Calculated properties

Calculations on the point defect V(Ta)^× in cubic TaRu3 intermetallic (space group Pm-3m) (Ta-rich limit, 32-atom supercell) with MACE-MPA-0 (machine-learned potential) yield an E_form of 4.36 eV.
Experimentally, bulk PbSe0.5Te0.5 (alloy, Fm-3m) has a band gap of 0.3 eV (300 K, optical gap). Calculations on a (11-20)-oriented surface of rhombohedral Pb2SeTe (space group R-3m) (4.4 Å thick film) with hybrid DFT (HSE06) yield a calculated lowest direct bandgap of 1.946 eV.
With DFT-PBEsol, we obtain for rhombohedral In5P3As2 (space group R3m) a volume of 26.5 Å^3/atom.
Calculations on sulvanite NbCu3Se4 (space group P-43m) with r²SCAN+D3(BJ)-ATM yield an average electron effective mass of 1.05 m0.
With DFT-PBEsol, we obtain for a (010)-oriented surface of orthorhombic Mo2C (12.1 Å thick film) a mean density of states in a window of roughly ±0.2 eV centred on E_F of 0.656 states/eV per atom.
With DFT-PBE, we obtain for a (100)-oriented surface of monoclinic Ni2GeSi (space group P21) (14.0 Å thick film) a surface energy γ of 0.55 J/m^2.
Calculations on the point defect Mo(Re)^× in trigonal ReMoS3Se (space group P3m1) (24-atom supercell) with PBE+D3(BJ) (remark: doubtful: the cells may differ in a second way, such as a distortion that only some of them made, so their differences needn't come from the stated change) yield a mean density of states in a window of roughly ±0.4 eV centred on E_F of 0.222 states/eV per atom.
With PW91, we obtain for a (11-20)-oriented surface of rhombohedral Al2PSb (space group R3m) (4.1 Å thick film) a CBM depth below vacuum of 3.52 eV.